Computed values

Ti2CN (space group R-3m), neutral hydrogen in an interstitial position (H_i), 28-atom cell, from the pure elements by PET-OMat-S (machine-learned potential) → formation energy 1.38 eV
BiPd (space group P63/mmc) by DFT-PBE → volume 23.6 Å³ per atom; vs measured: volume 22.04 Å³/atom (diffraction)
Ti4CdAlC2 (space group P-6m2) by PET-OMat-S (machine-learned potential) → formation energy -0.66 eV per atom
GaAl2In2Sb5 (space group Cm) by DFT-PBEsol → electron effective mass 0.03 electron masses
NbHf3O8 (space group C222) by DFT-PBEsol → formation energy -3.33 eV per atom
GeC (space group P63/mmc), sheet, 1 layer by rev-vdW-DF2 → mean distance to the nearest neighbour 1.864 Å, height between the outermost atoms 0.000 Å, lattice constant a 3.229 Å
MgS (space group F-43m) by DFT-PBE → static dielectric constant 6.7; vs measured: MgS (rock salt, Fm-3m): static permittivity 11
CrFeTe2 (space group P-3m1) by DFT-PBEsol → magnetic moment 1.01 μB per atom
(010)-oriented ordered W0.75Mo0.25 surface (space group P21/m), 8.9 Å film by DFT-PBE → density of states within about 0.2 eV of the Fermi level 0.741 states/eV per atom
CoAg (space group R-3m), cadmium on the silver site (Cd_Ag), 1 in 16 by DFT-PBEsol → substitution energy -0.21 eV
Mg2TiSiO6 (space group R3), neutral magnesium-on-titanium antisite defect (Mg_Ti), 40-atom cell, from the pure elements by DFT-PBEsol → formation energy 6.47 eV
(001)-oriented MnP-type PtGe surface (space group Pnma), 12.2 Å film by DFT-PBEsol → calculated band gap 0.00 eV; vs measured: bulk PtGe (B31, Pnma): band gap 0 eV (a metal, no gap)
(11-20)-oriented L11 PtPd surface, 9.6 Å film by DFT-PBEsol → density of states within about 0.2 eV of the Fermi level 1.921 states/eV per atom
tiemannite (HgSe), (110) slab, 6.6 Å film by SevenNet-0 (machine-learned potential) → surface energy 0.13 J/m²
(11-20)-oriented MgSiN2 surface (space group R3m), 9.3 Å film by DFT-PBE → ionization energy 4.73 eV
Ti3CoNi4Si4 (space group Pm), neutral nickel-site vacancy (V_Ni) (site 2 of 4), 24-atom cell, from the pure elements by DFT-PBEsol → formation energy 2.44 eV
GaB3N3As (space group Cm), two-dimensional crystal, 1 layer by HSE06@PBE → calculated smallest direct gap 1.651 eV
(010)-oriented WPtNi surface (space group Imm2), 5.6 Å film by DFT-PBE → work function 4.79 eV
WSe3 (space group P4/ncc) by PBE+D3(BJ) → formation energy -0.02 eV per atom
As2S3 (space group P21/c), two-dimensional crystal, 2 layers by r2SCAN+rVV10 → ionization energy 5.95 eV
TiSiN2O (space group Cc), (010) surface, 5.8 Å film by DFT-HSE06 → ionization energy 5.97 eV
TaMo3S6Te2 (space group P-6m2), antimony on the tellurium site (Sb_Te), 1 in 6 by PET-OMAD-S (machine-learned potential) (remark: doubtful: it includes the strain energy of another functional's geometry) → substitution energy 0.43 eV
FeNiAs4 (space group R-3m) by DFT-PBEsol → density of states within about 0.2 eV of the Fermi level 0.580 states/eV per atom
(100)-oriented LaCuOS surface (space group P4/nmm), 6.0 Å film by PBE+D3(BJ) → electron affinity 2.67 eV
(100)-oriented Au3In surface (space group Pmmn), 9.4 Å film by revPBE+D3 → density of states within about 0.2 eV of the Fermi level 0.371 states/eV per atom
(010)-oriented Nb3TiO8 surface (space group Cmmm), 10.4 Å film by PW91 → density of states within about 0.2 eV of the Fermi level 0.582 states/eV per atom
ordered In0.25Ga0.75Se (space group P3m1), neutral gallium-on-selenium antisite defect (Ga_Se) (site 3 of 4), 32-atom cell, from the pure elements by PBE+D3(BJ) → formation energy 2.79 eV
(11-20)-oriented La2O2Se surface (space group P-3m1), 4.0 Å film by DFT-PBE (remark: doubtful: it includes the strain energy of another functional's geometry) → surface energy 0.72 J/m²
LuCu5 (space group F-43m) by DFT-r2SCAN → density of states within about 0.4 eV of the Fermi level 0.470 states/eV per atom
SiO2 (space group C2), boron on the silicon site (B_Si) (site 1 of 3), 1 in 8 by DFT-PBE → lattice constant a 7.501 Å, lattice constant b 12.01 Å, lattice constant c 4.825 Å, mean distance from the doped site to its 4 nearest neighbours 1.475 Å, change in volume per atom -6.060 %
Sn3PbTe4 (space group Pm-3m) by DFT-PBE → shear modulus (Hill average) 26.56 GPa, Young's modulus (Hill average) 65.43 GPa, energy of mixing from SnTe and PbTe in the Fm-3m structure 4.464 meV/atom, Poisson's ratio (Hill average) 0.232, longitudinal speed of sound in a polycrystal 3.382 km/s, transverse speed of sound in a polycrystal 1.999 km/s
(11-20)-oriented GaAl4P3Sb2 surface (space group R3m), 4.1 Å film by DFT-PBEsol → electron affinity 3.85 eV